* K2PdCl4 (P4/mmm), +1.2% biaxial strain in the (100) plane: r²SCAN mean atomic volume 30 Å³ per atom; vs lab value: unstrained K2PdCl4 (P4/mmm): volume = 28.77 Å³/atom (diffraction)
* ordered Mg0.5Zn0.5O (R-3m, no. 166), under biaxial strain of +2% in the (0001) plane: rigid-ion Morse (force field) mean atomic volume 10 Å³ per atom
* HfZrNb3N5 (Imm2): PET-OMat-S (machine-learned potential) mean atomic volume 11 Å³ per atom
* GaAlB2N4 (Cm), -1% biaxial strain in the (100) plane: r²SCAN+D3(BJ) mean atomic volume 8 Å³ per atom
* L10 PtPd, under biaxial strain of -1% in the (001) plane: GGA-PBEsol mean atomic volume 15 Å³ per atom
* L12 AuCu3 (Pm-3m, no. 221): GGA-PBE mean atomic volume 14 Å³ per atom; vs lab value: volume = 13.08 Å³/atom (diffraction)
* Na8GaNbO8 (C2/m): GGA-PBE mean atomic volume 16 Å³ per atom
* MnCoAlSn (F-43m): PET-OMat-S (machine-learned potential) mean atomic volume 15 Å³ per atom
* GeSi2O6 (C222, no. 21): GGA-PBE mean atomic volume 15 Å³ per atom
* HfVO4 (I-4m2, no. 119): LDA mean atomic volume 12 Å³ per atom
* TlCrO2F2 (P21/m): PBE+U mean atomic volume 17 Å³ per atom
* PdNi2 (C2/c, no. 15), under biaxial strain of -1.6% in the (010) plane: GGA-PBEsol mean atomic volume 12 Å³ per atom
* Rb2KMn2F7 (I4/mmm, no. 139): PBE+U mean atomic volume 17 Å³ per atom
* ordered Ge0.5Si0.5C (P-6m2, no. 187): rVV10 mean atomic volume 16 Å³ per atom
* fluorite-type CoSi2 (Fm-3m, no. 225), under an applied pressure of 3 GPa: PET-OMat-S (machine-learned potential) mean atomic volume 13 Å³ per atom; vs lab value: CoSi2 (Fm-3m) at ambient pressure: volume = 12.87 Å³/atom (diffraction)
* BaSnZr2O6 (P4/mmm): LDA mean atomic volume 14 Å³ per atom
* rock-salt InN, under biaxial strain of +0.75% in the (001) plane: SevenNet-0 (machine-learned potential) mean atomic volume 13 Å³ per atom; vs lab value: unstrained InN (P63mc): volume = 15.39 Å³/atom (diffraction)
* HfCl4 (P2/c, no. 13): optB88-vdW mean atomic volume 27 Å³ per atom; vs lab value: volume = 27.35 Å³/atom (diffraction)
* Sr2TiMoO6 (P4/mmm, no. 123): PBE+U mean atomic volume 13 Å³ per atom
* TiNbCo3Al3 (R-3m, no. 166): GGA-PBEsol mean atomic volume 13 Å³ per atom
* TiNbSi4 (P21/m, no. 11): PET-MAD-S 1.6 (machine-learned potential) mean atomic volume 14 Å³ per atom
* Ti2WAl9 (P4/mmm, no. 123), -0.8% [001] uniaxial strain: PET-OMat-S (machine-learned potential) mean atomic volume 16 Å³ per atom
* RhAl (P3m1, no. 156): GGA-PBEsol mean atomic volume 14 Å³ per atom
* CaCd2 (I4/mmm, no. 139): GGA-PBEsol mean atomic volume 24 Å³ per atom